Simulation summary

hybrid DFT (HSE06) predicts that HfNZr (P3m1, #156) has a ΔEf of -1.30 eV/atom.
DFT (PBEsol) gives Ba₃OSe₂ (P-3m1, #164) an electron band mass of 0.41 m_0.
hybrid DFT (HSE06) gives CdLi₂SiTe₄ (I-42m, #121) a calculated Eg of 2.12 eV.
DFT (r2SCAN) predicts that CdHgS₃Zn (P3m1, #156) has a min. optical phonon freq. at Γ (imag. as negative) of 25.17 cm-1, a lattice thermal conductivity (κxx + κyy + κzz)/3 at 300 K of 1.828 W/mK, a κph(300 K) perpendicular to the c axis of 2.067 W/mK, a lattice thermal conductivity in the c direction at 300 K of 1.348 W/mK and a Tr(κL)/3 at 300 K with zero isotopic mass variance of 1.851 W/mK.
PET-OMAD-S (machine-learned potential) predicts that alpha-O₄SnW (under biaxial strain of +1.5% in the (100) plane) has a cell volume per atom of 13.9 Å3/atom. Experimentally, unstrained O4SnW (Pnna) has a volume of 13.65 Å³/atom (diffraction).
DFT (r2SCAN) predicts that lithium orthoarsenate (Li₃AsO₄) (I-42m, #121) has a static relative permittivity of 5.5.
DFT (PBEsol) predicts that Ga₂La₆NO (Fm-3m, #225) has a bulk modulus of 74 GPa.
MS2 predicts that Pt₂RhZn (I-4m2, #119) has a ΔEf of -0.24 eV/atom.